Calculated properties

Formula; Space group; System; Method; Remark; Result; experiment
Bi2 Cu1 O4; I422; -; r2SCAN+rVV10; -; net moment 0.00 μB per atom; -
S4 Ta1 Tl3; P-43m; -; r2SCAN+rVV10; -; "density 3.44 g/cm³; energy above competing phases 174 meV/atom; cohesive energy 4.08 eV/atom"; -
Be3 Cr2 Si1; P63/mmc; non-spin-polarized; r2SCAN; -; "density 4.71 g/cm³; cohesive energy 4.02 eV/atom; states at Fermi level 0.48 per eV per atom"; -
F6 Fe1 Mn1 Zn1; C2/m; -; PBE; -; "largest atomic moment 4.16 μB; magnetisation 0.51 T; lead of parallel spins over the best other order -27 meV per magnetic atom"; -
Au1 Tl2; Pnma; -; r2SCAN; -; "density 12.51 g/cm³; cohesive energy 2.56 eV/atom; states at Fermi level 0.358 per eV per atom"; -
Cl6 Li3 Mo1; R3m; -; r2SCAN+D4; -; volume 21.3 Å³ per atom; -
Al1 Cu1 N3 P1; P21; -; r2SCANh; -; net moment 0.00 μB per atom; -
NaMnF4; C2/c; -; r2SCAN+U; -; volume 12.3 Å³ per atom; NaMnF4 (P21/c): volume = 12.81 Å³/atom (diffraction)
Os3 Si3 Ta2 Ti1; Ima2; -; PBE; -; "density 13.33 g/cm³; cohesive energy 7.32 eV/atom; states at Fermi level 0.62 per eV per atom"; -
F2 Ga1 O2 V1; I41md; -; the learned potential PET-OMATPES, at its own relaxed structure and not DFT's; -; "volume, as a learned potential alone relaxes it 10.75 Å³ per atom; formation energy, as a learned potential alone relaxes it -2.582 eV per atom; energy above rivals, as a learned potential alone relaxes it 91 meV per atom"; -
Cl6 Pd1 Tc1; P-31c; -; r2SCAN+rVV10; -; "density 3.67 g/cm³; energy above competing phases 1 meV/atom; cohesive energy 3.29 eV/atom"; -
K2 Te3; Cmc21; -; r2SCAN+rVV10; the crystal is unstable; energy given off on taking up O2 3.94 eV per molecule; -
Be3 Pd2 Ru1; P4/mmm; -; r2SCAN; -; volume 11.0 Å³ per atom; -
Os1 Ta3; Pm-3n; -; r2SCAN; -; "density 17.94 g/cm³; energy above competing phases -68 meV/atom; cohesive energy 8.37 eV/atom; states at Fermi level 0.60 per eV per atom"; -
Ni6 Si1 Sn2; P-62m; -; r2SCAN; -; bulk modulus 156 GPa; -
Ge1 O6 Si2; C2; -; PBE; -; energy of formation -2.37 eV per atom; -
SrCa2BiN; P4/mmm; -; r2SCAN; -; net moment 0.00 μB per atom; -
TeClF5; P-1; -; r2SCAN+D4; -; energy of formation -1.93 eV per atom; -
Hf1 Ir1 Li1 Sn1; F-43m; -; PBE; -; "density 12.21 g/cm³; cohesive energy 5.36 eV/atom"; -
Be1 Fe1 Ni1 Si1; P4/nmm; -; PBE; -; volume 9.9 Å³ per atom; -
Ag1 Ir1 Te2; Fd-3m; -; HSE06; -; calculated band gap 0.00 eV; -
O3 V2; P-1; -; r2SCAN+U; -; "density 4.79 g/cm³; energy above competing phases 22 meV/atom"; O3 V2 (R-3c): density = 4.87 g/cm³ (293 K)
B1 N1 Ta3; Pnma; -; PBE; -; net moment 0.00 μB per atom; -
F6 Hf1 Zn1; P312; -; r2SCAN; -; "density 5.58 g/cm³; energy above competing phases 21 meV/atom; cohesive energy 5.14 eV/atom"; -
Ba4CaHgBi4; I222; -; PBEsol; -; density 6.78 g/cm³; -
Pt1 Sc4 Si4; C2/m; -; r2SCAN; -; energy of formation -0.97 eV per atom; -
Al1 Cl7 Ru1; P-1; -; r2SCAN+rVV10; -; calculated band gap 0.68 eV; -
MgSc2SiO6; R3; -; HSE06; -; calculated band gap 6.57 eV; -
Al1 Co1 Cs1 F6; C2/m; -; r2SCAN+U; -; calculated least direct gap 3.91 eV; -
ordered NiGa0.5Al0.5; Fm-3m; compare: mixture; RPBE; -; "volume in RPBE 12.56 Å³ per atom; formation energy in RPBE -0.484 eV per atom"; -
Na6 Nb1 Se8 Ta1; F-43m; -; HSE06; -; net moment 0.00 μB per atom; -
Na1 O2 Sm1; Fd-3m; -; HSE06; -; volume 14.9 Å³ per atom; -